| compound | symmetry | theory | unit-cell parameter a [Å] | lattice constant b [Å] | unit-cell edge length c [Å] | measured |
|---|---|---|---|---|---|---|
| Rb4Ge(P2Se6)2 | Pca21 | PBE | 14.992 | 7.519 | 24.966 | a = 14.188, b = 7.357, c = 24.291 Å (293 K, diffraction, on the paper's own axes) |